Simulation summary

Al4NP3 (Cm) by SOGGA => formation energy -0.56 eV per atom
BaNiO₃ (P6₃mc) by PET-OMAD-S (machine-learned potential) (remark: doubtful) => volume 13.0 Å³ per atom [observed: volume 13.20 Å³/atom (diffraction)]
Pb$_4$CdTe$_5$ (R$\bar{3}$m, No. 166) by DFT (LDA) => lowest optical phonon at the zone centre (negative if imaginary) 34.71 cm⁻¹
ordered Ge$_{0.25}$Si$_{0.75}$ (R$\bar{3}$, No. 148) by GFN1-xTB (tight binding) => volume 20.8 Å³ per atom
GaB$_2$N$_2$P (P3m1, No. 156), on the lattice of AlB2N2P by r2SCAN+D3(BJ) (remark: doubtful) => density of states within about 0.4 eV of the Fermi level 0.095 states/eV per atom
RbLiZrF$_6$ (P312, No. 149), on the lattice of RbLiTiF6 by DD-r2SCANH+SOC => theoretical band gap 13.47 eV
Mg$_4$Bi$_2$O (I4/mmm, No. 139) by TASK => hole mass (harmonic mean over directions) 0.308 m_e
Nb$_6$AlIn$_2$C$_3$ (Cm, No. 8) by r2SCAN+SOC => density of states within about 0.4 eV of the Fermi level 0.368 states/eV per atom
SrO$_3$ (Aea2, No. 41), at 10 GPa by DFT (r2SCAN) => theoretical smallest direct gap 3.050 eV
LaYCu$_4$ (F$\bar{4}$3m, No. 216) by SevenNet-0 (machine-learned potential) => shear modulus (Hill average) 10.65 GPa, Young's modulus (Hill average) 30.57 GPa, elastic constant C11 93.77 GPa, elastic constant C12 70.59 GPa, elastic constant C44 10.07 GPa, Poisson's ratio (Hill average) 0.435
B33 NiTi (Cmcm), -0.5% biaxial strain in the (001) plane by HSEsol => lowest optical phonon at the zone centre (negative if imaginary) 168.7 cm⁻¹
AsInO$_3$ (Pna2$_1$, No. 33) by AM05 => theoretical smallest direct gap 2.494 eV
ordered LiSn$_{0.5}$Ge$_{0.5}$Se$_{1.5}$S$_{0.5}$ (Cm, No. 8), -1.6% biaxial strain in the (100) plane by DFT (r2SCAN) => lowest optical phonon at the zone centre (negative if imaginary) 56.80 cm⁻¹, mean electronic relative permittivity 7.348, long-wavelength refractive index (mean over directions) 2.711
Ba$_3$OS$_2$ (P$\bar{3}$m1, No. 164) by MS0 => hole mass (harmonic mean over directions) 0.730 m_e
Ti$_6$RuTe$_2$ (P$\bar{6}$2m, No. 189) by DFT-PBEsol => density of states within about 0.2 eV of the Fermi level 1.005 states/eV per atom, shear modulus (Hill average) 60.32 GPa, Young's modulus (Hill average) 157.6 GPa, elastic constant C11 213.3 GPa, elastic constant C12 115.5 GPa, elastic constant C13 91.82 GPa
Mg₂Cd₄SeSTe₄ (C2) by rev-vdW-DF2 => theoretical band gap 0.40 eV
LaSc3S4 (Pm-3m), -1.5% biaxial strain in the (001) plane by DFT-PBEsol => lowest optical phonon at the zone centre (negative if imaginary) 88.52 cm⁻¹
MgCd3Se4 (P-43m) by DFT-PBEsol => volume 27.7 Å³ per atom
TaVN$_2$ (P$\bar{6}$, No. 174) by DFT-PBEsol => lowest optical phonon at the zone centre (negative if imaginary) 132.7 cm⁻¹
RbAu$_3$S$_2$ (P$\bar{3}$m1, No. 164) by DFT-PBEsol => elastic constant C13 9.42 GPa, elastic constant C33 13.58 GPa, elastic constant C44 6.95 GPa, Poisson's ratio (Hill average) 0.314, longitudinal speed of sound in a polycrystal 1.673 km/s, transverse speed of sound in a polycrystal 0.870 km/s
LaPdZnGe2 (I-4m2), +2% biaxial strain in the (110) plane by hybrid DFT (HSE06) (remark: without LO-TO splitting) => highest zone-center phonon frequency 216 cm⁻¹
ordered WS$_{0.25}$Te$_{1.75}$ (P3m1, No. 156) by PET-MAD-S 1.6 (machine-learned potential) (remark: doubtful: it includes the strain energy of another functional's geometry) => formation energy -0.14 eV per atom
MoPt (Pmma, No. 51), -0.8% biaxial strain in the (010) plane by MEAM (force field) => lowest optical phonon at the zone centre (negative if imaginary) 82.21 cm⁻¹
4H-SnS$_2$, at 2 GPa by HSE06+D3(BJ) => theoretical smallest direct gap 2.308 eV [observed: SnS2 (P-3m1) at ambient pressure: smallest direct gap 2.88 eV (optical measurement)]